AgTiGe, (10-10) film, about 12 Å thick (on the ordered crystal's own axes), with Pd for the outermost Ag; PBE; net magnetic moment μ 0.14 μ_B/atom
MnCoF4 in Cmm2; PBE+U; maximum local spin moment 4.258 Bohr magnetons
ZnCd<sub>2</sub>SeTe<sub>2</sub> in P3m1, No. 156; PET-OMat-S (machine-learned potential); E<sub>form</sub> -0.51 eV/atom
ordered Hf<sub>0.5</sub>Zr<sub>0.5</sub>O<sub>2</sub> in Pmmn, No. 59, (1 0 0) surface, 3.6 Å film; PBE; electron affinity (EA) 2.65 eV
ordered Ta<sub>0.5</sub>Nb<sub>0.5</sub>N in P-6m2, No. 187, vanadium incorporated on the Ta sublattice, 25% V; PBE; average DOS within approximately ±0.4 eV of the Fermi level 0.219 states/eV per atom
fcc Ir, Zn<sub>Ir</sub>, 1 in 27; PET-OMAD-S (machine-learned potential); ΔE<sub>sub</sub> 0.17 eV
WC in P6<sub>3</sub>mc, No. 186, (11-20) surface, 9.4 Å film; r2SCAN; average DOS within approximately ±0.2 eV of the Fermi level 0.431 states/eV per atom
chalcopyrite MgSnAs2 in I-42d, (110) surface, 4.3 Å film; PBE; mean nearest-neighbour distance 2.560 angstrom; film thickness t from the outermost nuclear positions 3.024 angstrom; min. internuclear distance 2.538 angstrom
CuZnCdScS4 in I-4; PBEsol; E<sub>form</sub> -0.94 eV/atom
Cu<sub>2</sub>NiCo in I-4m2, No. 119; SevenNet-0 (machine-learned potential); bulk elastic modulus 167 GPa
Th<sub>2</sub>SbN<sub>2</sub> in I4/mmm, No. 139, Th<sub>i</sub><sup>0</sup>, under -2% of biaxial strain in the (001) plane, 25-atom cell; PBEsol; largest displacement of a host atom 0.629 angstrom
ZrBaO<sub>3</sub> in Imma, No. 74; PBE; volume 15.2 A^3/atom; vs experiment: ZrBaO3 (Pm-3m): volume 14.73 Å³/atom (diffraction)